Simulation summary

Formula	Symmetry	System	lab value	Method	Remark	Average volume per atom [Å³/atom]
WC-type TaN	-	biaxial ε∥ = -1.2%, (0001) plane	unstrained TaN (P-6m2): volume 10.78 Å³/atom (diffraction)	PBEsol	-	10.4
Au₃Cu₄	Imm2	-	-	EAM (force field)	doubtful: it relaxed to a cell whose proportions differ from the given one's by over 8%	13.7